HSE06 with spin-orbit coupling gives Ga4GeSb2Te (I-42m) a calculated band gap of 0.7 eV. r2SCAN predicts that Ba2Mg3Si4 (C2/m) has a calculated band gap of 0.0 eV. DD-r2SCANH with spin-orbit coupling predicts that KYGeS4 (P21) has a calculated band gap of 4.3 eV. Measurements on it find a band gap of 3.15 eV. HSE06 gives CsTlTe5 (Cmcm) a calculated band gap of 0.7 eV. HSE06 predicts that CdIn2GeN4 (I-42m) has a calculated band gap of 1.2 eV. HSE06 gives rhombohedral FeF3 (R-3c) a calculated band gap of 5.4 eV. rev-vdW-DF2 predicts that Sc3Ti2N4 (P-3m1) has a calculated band gap of 0.0 eV. r2SCAN+rVV10 gives MgSnAsP (Cc) a calculated band gap of 1.4 eV. HSE06 predicts that Mg2Te3O8 (C2/c) has a calculated band gap of 4.9 eV. r2SCAN gives Y2Pt2In (P4/mbm) a calculated band gap of 0.0 eV. r2SCAN gives Zr3Al2O (P4/mbm) a calculated band gap of 0.0 eV. HSE06 gives RuIn3 (P42/mnm) a calculated band gap of 0.6 eV. HSE06+D3 predicts that Cu2HgSiTe4 (I-42m) has a calculated band gap of 0.9 eV. GW (G₀W₀@HSE06) predicts that orthorhombic PdS2 (Pbca) (start: HSE06) has a calculated band gap of 1.1 eV. Experimentally, PdS2 (Pbca) has a band gap of 0.7 eV. HSE06 predicts that SnS2 (Fd-3m) has a calculated band gap of 2.1 eV. In experiments on SnS2 (2H polytype, hexagonal layered, P-3m1), the band gap is 2.48 eV (single crystal, 0 K, FTIR optical absorption). HSE06 gives Cd2ZnSe3 (Imm2) a calculated band gap of 1.7 eV. In experiments on Cd2ZnSe3 (alloy, P63mc), the band gap is 1.99 eV (295 K, photoluminescence). r2SCANh predicts that Ca3Ga2Ge3O12 (Ia-3d) has a calculated band gap of 5.0 eV. r2SCAN predicts that alpha-cristobalite SiO2 (P41212) has a calculated band gap of 6.3 eV. Experiment gives SiO2 (quartz, P3121) a band gap of 9.0 eV (approximate). r2SCAN+rVV10 gives RbLaSi(CN2)4 (I-4) a calculated band gap of 4.8 eV. G0W0 with spin-orbit coupling predicts that Mg3CdS4 (Pmn21) has a calculated band gap of 4.7 eV. HSE06 gives pyrochlore Lu2Ge2O7 (Fd-3m) a calculated band gap of 5.3 eV. PBEsol predicts that Tm6CoBi2 (P-62m) (remark: 4f levels left out) has a calculated band gap of 0.0 eV. HSE06 predicts that CuGeAsTe (R3m) has a calculated band gap of 0.0 eV. QSGW gives indium vanadate (Cmcm) a calculated band gap of 6.4 eV. G0W0 with spin-orbit coupling gives LiAlTe2 (I-42d) a calculated band gap of 3.6 eV. HSE06 gives KLa2NbO6 (C2/m) a calculated band gap of 5.3 eV. r2SCAN gives wurtzite magnesium telluride a calculated band gap of 3.2 eV. In experiments on it, the band gap is 3.49 eV (β, wurtzite, direct). r2SCANh predicts that SrZn2O3 (Immm) has a calculated band gap of 2.8 eV. an optimally tuned hybrid with spin-orbit coupling gives AgCdAlTe3 (C222) a calculated band gap of 1.8 eV. HSE06 gives Rb2OsO2F4 (I4/mmm) a calculated band gap of 3.1 eV. DD-r2SCANH with spin-orbit coupling gives MgCdZn2S4 (I-42m) a calculated band gap of 3.9 eV. HSE06 predicts that chalcopyrite zinc tin antimonide has a calculated band gap of 0.5 eV. In experiments on it, the band gap is 0.4 eV (chalcopyrite, 298 K).